First-principles data

monoclinic HfSnGe2O8 [C2/m, monoclinic] by WC (remark: doubtful: it includes the strain energy of another functional's geometry) -> formation enthalpy -2.11 eV per atom
MnNi5Ga6 [Immm], +1% biaxial strain in the (001) plane by PBEsol+DMFT (remark: not the ground state) -> maximum dynamically screened moment of a d shell in the paramagnetic state 1.922 μ_B, largest instantaneous d-shell magnetic moment 2.577 μ_B
monoclinic Y3Sc3In2N8 [P2/m, monoclinic] by r²SCAN -> cell volume per atom 13.0 Å^3/atom
tetragonal Ca3RuFe2O9 [P4/mmm, tetragonal] by SevenNet-0 (machine-learned potential) (remark: without LO-TO splitting) -> highest optical phonon frequency at Γ 620 cm-1
HfTa2NiSi4 [Pmm2], at 3 GPa by MACE-MPA-0 (machine-learned potential) -> cell volume per atom 14.8 Å^3/atom
WAlO4 [C2/m], +2% biaxial strain in the (100) plane by PBEsol -> cell volume per atom 10.1 Å^3/atom [measured: unstrained WAlO4 (C2/m): volume 9.78 Å³/atom (diffraction)]
wurtzite zinc monoselenide, -0.75% uniaxial strain along [1-100] by HSE06 -> average transverse strain 0.215 %
monoclinic K2AuGaF6 [C2/m, monoclinic] by PET-MAD-S 1.6 (machine-learned potential) (remark: without LO-TO splitting) -> highest optical phonon frequency at Γ 565 cm-1
cubic TiRuAl2 [F-43m, cubic], +2.25% biaxial strain in the (111) plane by r²SCAN -> hole effective mass (harmonic mean over directions) 0.605 mₑ, energy relative to the unstrained structure 15.81 meV atom⁻¹, mean biaxial stress (tension positive) 7.812 GPa
triclinic Cu2CdHfSe4 [P1, triclinic] by evGW0@r²SCAN -> calculated band gap Eg 0.60 eV
orthorhombic AuCuZn2 [Pmmn, orthorhombic], -1.6% biaxial strain in the (001) plane by HSE06 -> cell volume per atom 14.3 Å^3/atom [measured: unstrained AuCuZn2 (Fm-3m): volume 14.38 Å³/atom (diffraction)]
LaScAl2O6 [P-3m1], +1.5% uniaxial strain along [11-20] by optB88-vdW -> calculated band gap Eg 3.49 eV
Fr4CuBr3 [Cmmm] by r²SCAN -> formation enthalpy -1.37 eV per atom
cubic carbon diselenide [Pa-3, cubic] by mBJ -> me* 2.12 mₑ
Ir2CoAl2 [I4/mmm] by TASK -> calculated band gap Eg 0.00 eV
rhombohedral Zr2AuIn3 [R-3m, rhombohedral] by PBEsol -> formation enthalpy -0.28 eV per atom